crystal & symmetry & functional & average volume per atom [Å^3/atom] & experiment \\
\hline
Ta$_{4}$HfGe$_{3}$B & Cmcm, No. 63 & PBE & 16 & - \\
Na5LiBi2 & P4/nmm & r2SCAN+rVV10 & 26 & - \\
C$_{2}$S$_{2}$Cl$_{4}$ & P2$_{1}$/c, No. 14 & r2SCAN+D4 & 22 & - \\
Bi$_{6}$Pd$_{7}$La$_{6}$ & C222, No. 21 & r²SCAN & 27 & - \\
titanium nitride iodide & Pca2$_{1}$, No. 29 & r2SCAN+rVV10 & 26 & TiNI (Pmmn): volume 20.68 Å³/atom (diffraction) \\
Cd$_{2}$OS & C222, No. 21 & HSE06 & 20 & - \\
EuOs$_2$As$_2$ (europium osmium arsenide) & I4/mmm, no. 139 & r²SCAN & 19 & - \\
NdPtSb & P63mc & r²SCAN & 24 & - \\